C14H12O8S4 (P-1), -1% [001] uniaxial strain; DD-r2SCANH; theoretical electronic band gap: 2.79 eV
BaSrCdLaTe4 (Imma), Imma configuration, 100% heteroatomic pairs; DFT (PBEsol); theoretical electronic band gap: 0.00 eV
Ta2NbGe2 (tantalum niobium germanide) (P4/mbm); HSE06 hybrid DFT; theoretical electronic band gap: 0.00 eV
CaMg2S3 (calcium magnesium sulfide) (C2/c); r2SCAN meta-GGA; theoretical electronic band gap: 3.60 eV
hcp argon, at p = 2 GPa; MS1; theoretical electronic band gap: 10.03 eV [expt.: Ar (fcc, Fm-3m) at ambient pressure: band gap 14.19 eV]
tetragonal strontium hafnium oxide; r2SCANh; theoretical electronic band gap: 5.50 eV [expt.: SrHfO3 (cubic perovskite, Pm-3m): band gap 6.1 eV]
LiCa2AgCl6 (R3), at 2 GPa; LAK; theoretical electronic band gap: 4.58 eV
Cd2Zn2S3Se (P3m1), lattice parameters set to Mg2Zn2S3Se values; DFT (PBEsol); theoretical electronic band gap: 1.30 eV
C8H22N2O20 (P-1), at p = 4.5 GPa; HSE06+D3(BJ); theoretical electronic band gap: 4.72 eV [expt.: C8H22N2O20 (P-1) at ambient pressure: optical gap 4.01 eV]
In7Te (Fm-3m), +0.75% uniaxial strain along [110]; DFT (PBEsol); theoretical electronic band gap: 0.00 eV
Cd7Se3Te4 (R3m), strained +3.6% in shear between [1-100] and [0001]; DFT (PBEsol) (remark: doubtful: the gap is so narrow that the bands may be crossed or inverted); theoretical electronic band gap: 0.11 eV
Rb3NbO4 (rubidium niobium oxide) (I-42m), (100) plane strained biaxially by +3%; vdW-DF-C09; theoretical electronic band gap: 3.27 eV
Mn4C2PSe (P-6m2); DFT (PBEsol); theoretical electronic band gap: 0.00 eV
1T-palladium diselenide, starting from the C2/m structure; HSE12; theoretical electronic band gap: 0.00 eV [expt.: PdSe2 (Pbca): band gap 0.4 eV (powder, resistivity)]
Bi5Sb3O14 (P-1); HSE06 hybrid DFT; theoretical electronic band gap: 2.14 eV
chromium disulfide (C2/m), lattice parameters set to TiS2 values; HSE06 hybrid DFT; theoretical electronic band gap: 0.00 eV
Y2OsPt3Si4 (yttrium osmium platinum silicide) (P-4m2), (001) plane strained biaxially by -1.2%; HISS+SOC; theoretical electronic band gap: 0.00 eV
carbon dioxide phase III, at p = 2 GPa; RS-DDH; theoretical electronic band gap: 11.36 eV
BaAg2SnSe3Te (P1), (001) plane strained biaxially by -2%; WC (remark: doubtful: the gap is so narrow that the bands may be crossed or inverted); theoretical electronic band gap: 0.13 eV
w-indium mononitride, strained +3.38% in shear between [1-100] and [11-20]; B3LYP; theoretical electronic band gap: 0.88 eV [expt.: unstrained InN (P63mc): band gap 0.7 eV (300 K, direct)]
Y4AsSb2Se (Cmmm); DFT-LDA; theoretical electronic band gap: 0.00 eV
CsKNaP (cesium potassium sodium phosphide) (P-3m1); DFT-LDA; theoretical electronic band gap: 0.65 eV
Cu2Au6In (Immm); HSE06 hybrid DFT; theoretical electronic band gap: 0.00 eV
Hg5ZnSe5Te (P3), (0001) plane strained biaxially by +2%; HSE06 hybrid DFT; theoretical electronic band gap: 0.17 eV
Mg8SSe7 (P3m1), -4.5% biaxial strain in the (0001) plane; GW (G₀W₀@PBEsol); theoretical electronic band gap: 3.92 eV
bcc elemental antimony; MN15-L; theoretical electronic band gap: 0.00 eV [expt.: Sb (amorphous): band gap 0.1 eV]
MgAl2O4 (R3m), -3.6% uniaxial strain along [11-20]; GW (G₀W₀@r2SCAN); theoretical electronic band gap: 7.62 eV
Ca2Pb4Se3S3 (P2/m); HSE06 hybrid DFT; theoretical electronic band gap: 1.53 eV
K2Cu2TiSe4 (C222); B3PW91; theoretical electronic band gap: 2.71 eV
C2MgN2Se2 (P21/c), at p = 4.5 GPa; LAK; theoretical electronic band gap: 3.14 eV
TiS2Br2 (C2/m), on the lattice of ZrS2Br2; DFT-LDA; theoretical electronic band gap: 0.74 eV
Mn2Pd4InP (manganese palladium indium phosphide) (R-3m); HSE06 hybrid DFT; theoretical electronic band gap: 0.00 eV